First-principles data

SrZrO3 in Imma was studied in r2SCAN meta-GGA (remark: doubtful: it includes the strain energy of another functional's geometry), where its formation energy equals -3.64 eV/atom. Experimentally, SrZrO3 (Pnma) has a formation enthalpy of -1767.3 kJ/mol (298 K).

Within HSE06+D3(BJ)-ATM, hexagonal Ca3SiTe in P-6m2 is found to have a calculated smallest direct gap of 1.048 eV.

Within r2SCAN meta-GGA, tetragonal Ir5Sn7 in I4mm (-4.5% equibiaxial strain in (001)) is found to have a volume of 18.8 Å³/atom.

Within DFT-LDA, 3R-molybdenum disulfide in R3m (shear strain of +1.5% between the [0001] and [11-20] directions) is found to have a hole mass (harmonic mean over directions) of 0.655 m_e, an energy relative to the unstrained cell of 0.299 meV/atom and a shear stress of 0.385 GPa. As measured, unstrained MoS2 (2H, P63/mmc) has a hole mass of 0.8 m_e (in the basal plane, 20 K, ARPES).

Within GGA-PBE, orthorhombic Ca3Mn2O7 in Cmcm (uniaxial strain ∥ [001]: -3.6%) is found to have a net magnetic moment of 0.50 μB/atom.

Within GGA-PBE, tetragonal NbW2 in I4/mmm (+1.6% (001) biaxial strain, out-of-plane dimension fixed) is found to have a lowest optical phonon at the zone centre (negative if imaginary) of 144.2 cm⁻¹.

Within GGA-PBEsol, monoclinic GaInO3 in Cm (uniaxial strain ∥ [010]: -1.5%) is found to have a longest distance from Ga to its first shell of neighbours of 2.109 Å and a mean transverse strain of 0.399 %.

Within GGA-PBE, RuCoAgAl in F-43m is found to have a density of states within about 0.2 eV of the Fermi level of 1.078 states/eV per atom, a mean Fermi velocity of 2.479 10⁵ m/s, a spin polarisation near the Fermi level of -63.25 %, a shear modulus (Hill average) of 43.22 GPa, a Young's modulus (Hill average) of 119.2 GPa and an elastic constant C11 of 185.9 GPa.